DFT results

In experiments on GaAlO3 (alloy, R-3c), the band gap is 6.45 eV (film, XPS energy-loss onset). DFT (PBE) predicts that GaAlO3 (space group R3c, #161) has a calculated energy gap of 3.9 eV.
DFT (r2SCAN) gives ScInNb2S4Se4 (space group Cm) a calculated energy gap of 0.0 eV.
As measured, bulk In0.5Ga0.5P (alloy, F-43m) has a band gap of 1.9 eV (295 K). HSE06@PBE predicts that the (11-20) surface of ordered In0.5Ga0.5P (space group P3m1, #156) (4.0 Å thick film) has a calculated energy gap of 2.6 eV.
hybrid DFT (HSE06) gives GeSc2Se2Te2 (space group Pmm2, #25) a calculated energy gap of 0.7 eV.
When Ag2GeS3 (Cmc21) is measured, the band gap is 2.04 eV (powder, UV-vis diffuse reflectance). DFT (PBE) gives Ag2GeS3 (space group Cmc2_1, #36) a calculated energy gap of 0.4 eV.
In the lab, bulk PbSe (cubic, Fm-3m) shows a band gap of 0.27 eV (300 K). optB88-vdW predicts that a two-dimensional (2D) nanosheet of lead(II) selenide (space group Cmcm, #63) (1-layer) has a calculated energy gap of 1.4 eV.
hybrid DFT (HSE06) gives a sheet of BiSbSeTe2 (space group C2/m) (2 layers) a calculated energy gap of 0.8 eV.
optB86b-vdW predicts that BiSbTe3 (space group C2/m, #12) (remark: doubtful: the gap is so narrow that the bands may be crossed or inverted) has a calculated energy gap of 0.0 eV.
Experiment gives bulk SiRu (P213) a band gap of 0.26 eV (electrical transport). DFT (PBE) gives the (110) surface of CsCl-type SiRu (space group Pm-3m) (8.2 Å film) a calculated energy gap of 0.0 eV.
HSE06@PBE gives a two-dimensional (2D) nanosheet of arsenic tritelluride a calculated energy gap of 1.3 eV.
DFT (PBE) predicts that the (11-20) surface of ordered Hf0.5Zr0.5N (space group P-6m2, #187) (9.4 Å thick film) has a calculated energy gap of 0.0 eV.
Experimentally, Mg0.5Zn0.5O (alloy, P63mc) has a band gap of 4.5 eV (film). HSE06@PBE predicts that the (11-20) surface of ordered Mg0.5Zn0.5O (space group R3m, #160) (9.8 Å thick film) has a calculated energy gap of 3.5 eV.